Calculated properties

Q: What does hybrid DFT (HSE06) give for RbTlMgSnO4 in I-4?
A: The heat of formation is -1.61 eV per atom.

Q: What does r²SCAN+rVV10 give for SnGeO2F4 in P-1?
A: The heat of formation is -2.31 eV per atom.

Task: estimate the r²SCAN+U+rVV10 result for Li2Fe2O3 in C2.
Answer: heat of formation -1.69 eV per atom

Q: What does DFT (r2SCAN) give for Lu2HgO4 in C2/m?
A: The heat of formation is -2.85 eV per atom.

Q: What does r²SCAN+rVV10 give for cubic ordered AcTe$_{0.5}$Se$_{0.5}$ in Fd$\bar{3}$m?
A: The heat of formation is -1.97 eV per atom.

Task: estimate the DFT (r2SCAN) result for tetragonal Mn$_{4}$SiBi$_{2}$ in I4/mcm.
Answer: heat of formation -0.04 eV per atom

Task: estimate the DFT (r2SCAN) result for hexagonal SnMn$_{3}$ZrB in P6/mmm.
Answer: heat of formation -0.18 eV per atom

Q: What does HSE06+D3 give for triclinic W$_{4}$N$_{71}$H in P1?
A: The heat of formation is 0.65 eV per atom.

Q: What does DFT (r2SCAN) give for cubic AlMoCo$_{2}$ in Fm$\bar{3}$m?
A: The heat of formation is -0.23 eV per atom.

Q: What does DFT (r2SCAN) give for Ti4VN5 in Immm?
A: The heat of formation is -1.81 eV per atom.

Task: estimate the r²SCAN+U result for rhombohedral BiFeO3 in R3c.
Answer: heat of formation -1.53 eV per atom

Task: estimate the DFT (r2SCAN) result for monoclinic Ga$_{2}$Ti$_{6}$Ge$_{4}$C$_{3}$ in C2/c.
Answer: heat of formation -0.66 eV per atom

Q: What does r²SCAN+rVV10 give for Ba4Te3 in Pm-3m?
A: The heat of formation is -1.75 eV per atom.

Q: What does DFT (r2SCAN) give for tetragonal ordered Hg$_{0.5}$Zn$_{0.5}$F$_{2}$ in I4$_{1}$/a (spin-restricted)?
A: The heat of formation is -2.07 eV per atom.

Q: What does DFT (r2SCAN) give for TiLuO$_{3}$ perovskite?
A: The heat of formation is -3.49 eV per atom.

Task: estimate the DFT (r2SCAN) result for La12ZrPd12Sn11 in Amm2.
Answer: heat of formation -0.93 eV per atom

Task: estimate the HSEsol result for chalcopyrite zinc tin phosphide.
Answer: heat of formation -0.25 eV per atom
In the lab, it shows a formation enthalpy of -86.6 kJ/mol.

Q: What does DFT (r2SCAN) give for Zr8N9 in P-3m1?
A: The heat of formation is -1.83 eV per atom.

Task: estimate the r²SCAN+rVV10 result for CsSn7Se8S6 in P-3.
Answer: heat of formation -0.53 eV per atom

Task: estimate the r²SCAN+rVV10 result for K2Ba in P63/mmc.
Answer: heat of formation 0.05 eV per atom

Q: What does DFT (r2SCAN) give for orthorhombic SnAs$_{2}$ in Pnnm?
A: The heat of formation is 0.01 eV per atom.

Q: What does r²SCAN+rVV10 give for Ba2GeTe4 in P21/m?
A: The heat of formation is -1.24 eV per atom.

Task: estimate the r²SCAN+rVV10 result for rhombohedral RuNaRb$_{3}$Br$_{6}$ in R$\bar{3}$c.
Answer: heat of formation -1.48 eV per atom

Task: estimate the r²SCAN+rVV10 result for AlB2-type MgB2 in P6/mmm.
Answer: heat of formation -0.19 eV per atom
Experiment gives MgB2 (P6/mmm) a formation enthalpy of -51.5 kJ/mol (calorimetry).

Task: estimate the DFT (r2SCAN) result for rhombohedral zirconia in R$\bar{3}$.
Answer: heat of formation -3.62 eV per atom
Experimentally, ZrO2 (phase not stated) has a formation enthalpy of -1080 kJ/mol, or -3.731 eV/atom (298 K).

Task: estimate the r²SCAN+rVV10 result for tetragonal Al$_{2}$MgTe$_{4}$ in I$\bar{4}$2m.
Answer: heat of formation -0.67 eV per atom

Task: estimate the DFT (r2SCAN) result for cubic ordered In$_{0.25}$Al$_{0.75}$P in P$\bar{4}$3m.
Answer: heat of formation -0.64 eV per atom

Task: estimate the DFT (PBEsol) result for trigonal Bi$_{18}$In$_{4}$BeZr$_{30}$N in P31m.
Answer: heat of formation -0.51 eV per atom

Task: estimate the r²SCANh result for monoclinic WTa$_{2}$Ga$_{9}$Ca$_{8}$RbSi$_{6}$O$_{42}$ in C2.
Answer: heat of formation -2.84 eV per atom

Q: What does OFR2 give for orthorhombic ZnW$_{2}$ in Cmme?
A: The heat of formation is 0.11 eV per atom.

Q: What does HSE06+D3 give for rhombohedral Bi$_{4}$CuNiMg$_{2}$Dy$_{2}$ in R3m?
A: The heat of formation is -0.62 eV per atom.

Q: What does DFT (r2SCAN) give for Y3Si2 in P4/mbm?
A: The heat of formation is -0.78 eV per atom.